First-principles data

At the SevenNet-l3i5 (machine-learned potential) level, SnHfSr2O6 in I4/m, tetragonal shows a mean atomic volume of 13.8 Å³ per atom.
According to r²SCAN, K2TeBrF6 in Fm-3m, cubic (under 3 GPa pressure) has a mean atomic volume of 20.8 Å³ per atom.
According to SCAN, KH2PO3Te in Cm, monoclinic (+2.4% strain applied along the [010] axis) has a mean atomic volume of 16.4 Å³ per atom.
According to rigid-ion Morse (force field), β-lithium metatitanate in C2/c, monoclinic (ε_biax = -1% in the (100) plane) has a mean atomic volume of 9.0 Å³ per atom. Experiment gives unstrained Li2TiO3 (C2/c) a volume of 8.86 Å³/atom (diffraction).
According to PBE+D3(BJ), PtS2 in P63mc has a mean atomic volume of 18.5 Å³ per atom. In the lab, PtS2 (P-3m1) shows a volume of 18.26 Å³/atom (diffraction).
At the GGA-PBEsol level, Fe3Mn in R-3m, rhombohedral (ε_biax = +0.5% in the (11-20) plane) shows a mean atomic volume of 10.9 Å³ per atom.
According to PET-OMat-S (machine-learned potential), Te2SeO9 in P-3m1, trigonal (under 8 GPa pressure) has a mean atomic volume of 12.7 Å³ per atom.
At the GGA-PBEsol level, PtMnTe2 in Imm2, orthorhombic (ε_biax = +3.6% in the (001) plane) shows a mean atomic volume of 21.8 Å³ per atom.
According to GGA-PBEsol, Sc5YN6 in Pmmm, orthorhombic (ε_biax = -1% in the (001) plane) has a mean atomic volume of 11.5 Å³ per atom.
At the GGA-PBEsol level, InAu4Ge in R3, rhombohedral shows a mean atomic volume of 18.5 Å³ per atom.
According to PBE+U, V2Li5O6 in Cc, monoclinic has a mean atomic volume of 9.4 Å³ per atom.
At the rigid-ion Morse (force field) level, cubic SrSnO3 in Pm-3m shows a mean atomic volume of 13.5 Å³ per atom. In experiments on SrSnO3 (Pnma), the volume is 13.13 Å³/atom (diffraction).